Zn6SeSTe4 (P3) by DFT (PBE) => computed band gap Eg 0.8 eV
V3Ge (Pm-3n), on the lattice of V3Sn by DFT-LDA => computed band gap Eg 0.0 eV [lab value: unstrained V3Ge (A15, Pm-3n): band gap 0 eV (a metal, no gap)]
HfSnO4 (P21/c) by HSE06@PBE => computed band gap Eg 4.4 eV
corundum-type Rh2O3 by HSE06@PBE => computed band gap Eg 2.0 eV [lab value: optical gap 1.22 eV (Rh2O3-I, corundum, indirect, weak transition near 830 nm, reflectance)]
Sr2Pd2In (C2/c), +0.8% uniaxial strain along [001] by DFT (PBE) => computed band gap Eg 0.0 eV
vacancy-ordered double perovskite Cs2TeCl6, -0.5% uniaxial strain along [110] by HSE06@PBE => computed band gap Eg 3.4 eV [lab value: unstrained Cs2TeCl6 (Fm-3m): optical gap 2.51 eV (powder, optical absorption edge)]
WO3 (P-421m), at 8 GPa by HSE06@PBE => computed band gap Eg 2.7 eV [lab value: WO3 (P21/c) at ambient pressure: band gap 2.7 eV]
rock-salt TiN (Fm-3m), +0.5% uniaxial strain along [001] by DFT (PBE) => computed band gap Eg 0.0 eV [lab value: unstrained TiN (rock-salt (B1), Fm-3m): band gap 0 eV (a metal, no gap)]
Zr2GeSiO8 (P3m1) by r2SCAN meta-GGA => computed band gap Eg 4.5 eV
HfVSe4 (Pc) by SCAN => computed band gap Eg 0.0 eV
Ag2NiSn (F-43m) by PW91 => computed band gap Eg 0.0 eV
CsKO (F-43m), +0.8% biaxial strain in the (111) plane by DFT-LDA => computed band gap Eg 1.8 eV